When unstrained BaCrO4 (Pnma) is measured, the volume is 15.38 Å³/atom (diffraction). Within PET-MAD-S 1.6 (machine-learned potential), BaCrO$_4$ [I4$_1$/a] (-1% uniaxial strain along [100]) is found to have an atomic volume of 15.6 Å3/atom.

In experiments on unstrained CuCNS (Pbca), the volume is 16.53 Å³/atom (diffraction). 3R-CuCNS (+1.6% uniaxial strain along [11-20]) was studied in DFT-r2SCAN, where its atomic volume equals 17.0 Å3/atom.

Within PET-OMat-S (machine-learned potential), AgNi$_2$IO$_6$ [R3] (-2% biaxial strain in the (0001) plane) (remark: not the ground state) is found to have an atomic volume of 11.7 Å3/atom.

Sr$_3$Mg$_2$Ag$_2$As$_4$ [P-3m1] was studied in DFT-r2SCAN, where its atomic volume equals 25.1 Å3/atom.

Within MACE-MPA-0+D3(BJ) (machine-learned potential), LaAsO$_4$ [I4$_1$/amd] is found to have an atomic volume of 15.1 Å3/atom.

Within MACE-MPA-0 (machine-learned potential), FeRhAu [P4/nmm] is found to have an atomic volume of 15.0 Å3/atom.

CoNi$_3$Ge$_2$ [P4mm] was studied in LAK, where its atomic volume equals 12.5 Å3/atom.

Within PET-MAD-S 1.6 (machine-learned potential), GeSnO4 [C2] is found to have an atomic volume of 18.7 Å3/atom.

When unstrained BaNiO3 (P63/mmc) is measured, the volume is 13.20 Å³/atom (diffraction). 2H-BaNiO3 [P63/mmc] (+2% biaxial strain in the (0001) plane) was studied in DFT-PBEsol, where its atomic volume equals 13.3 Å3/atom.

Mn3Co4Ga [P4/mmm] was studied in DFT-PBEsol, where its atomic volume equals 11.1 Å3/atom.

Co$_5$Si$_6$ [Immm] was studied in r2SCAN+rVV10, where its atomic volume equals 10.9 Å3/atom.

As2Ga2S3Te3 [R3m] (+1% biaxial strain in the (0001) plane) was studied in rev-vdW-DF2, where its atomic volume equals 23.6 Å3/atom.

Within DFT-HSE06, ordered Cd$_{0.375}$Zn$_{0.625}$S$_{0.75}$Te$_{0.25}$ [P3m1] is found to have an atomic volume of 24.2 Å3/atom.

Within r2SCAN+D3(BJ), C$_{10}$H$_{16}$N$_2$S$_2$ [P-1] (at 1 GPa) is found to have an atomic volume of 9.0 Å3/atom.

Within MACE-MPA-0 (machine-learned potential), BaPb$_5$ZrO$_8$ [Immm] is found to have an atomic volume of 19.3 Å3/atom.

Ga$_3$AlPBi$_3$ [Pmm2] was studied in DFT-PBEsol, where its atomic volume equals 28.5 Å3/atom.

Within PET-OMat-S (machine-learned potential), Sr$_2$CdPd$_4$Sb$_3$ [P-4m2] is found to have an atomic volume of 23.6 Å3/atom.

Within DFT-r2SCAN, ordered Ga$_{0.75}$Al$_{0.25}$P$_{0.5}$As$_{0.5}$ [Fmm2] (+1.5% biaxial strain in the (100) plane) is found to have an atomic volume of 22.0 Å3/atom.

Within r2SCAN+rVV10, MnIr$_2$Al$_4$ [R-3m] is found to have an atomic volume of 14.8 Å3/atom.

Within r2SCAN+rVV10, Ba$_2$FeZnN [P4/mmm] (remark: not the ground state; doubtful) is found to have an atomic volume of 23.3 Å3/atom.

Within MACE-MPA-0 (machine-learned potential), TiNbRu2Co2 [Imm2] is found to have an atomic volume of 14.0 Å3/atom.

La$_5$AgS$_8$ [I-4] was studied in MACE-MPA-0 (machine-learned potential), where its atomic volume equals 23.7 Å3/atom.

Within WC, BaPb$_4$S$_5$ [Immm] is found to have an atomic volume of 27.2 Å3/atom.

Within rev-vdW-DF2, ZrSeTe [P1] is found to have an atomic volume of 27.7 Å3/atom.

Hf$_4$Co$_2$Cu [R-3m] (-2.4% uniaxial strain along [0001]) was studied in PET-MAD-S 1.6 (machine-learned potential), where its atomic volume equals 17.2 Å3/atom.

HgCd$_6$Te$_7$ [I-4m2] was studied in MACE-MPA-0 (machine-learned potential), where its atomic volume equals 36.9 Å3/atom.

Within BEEF-vdW, Ta$_4$Pd [I4/m] (at 7.5 GPa) is found to have an atomic volume of 17.2 Å3/atom.

Co$_3$Si [P6$_3$/mmc] (-1.5% uniaxial strain along [1-100]) was studied in DFT-PBEsol, where its atomic volume equals 10.0 Å3/atom.

Within MACE-MPA-0 (machine-learned potential), Sc$_2$Ir$_3$Sn$_2$ [R3m] is found to have an atomic volume of 18.6 Å3/atom.

Within r2SCAN+D3(BJ), C$_2$ZnN$_2$Se$_2$ [P2$_1$/c] is found to have an atomic volume of 19.2 Å3/atom.

Hf$_3$Zr$_3$CoBi$_2$ [P-62m] was studied in PET-MAD-S 1.6 (machine-learned potential), where its atomic volume equals 21.7 Å3/atom.

Within DFT-PBEsol, LaNiRuGe$_2$ [P4/nmm] is found to have an atomic volume of 17.3 Å3/atom.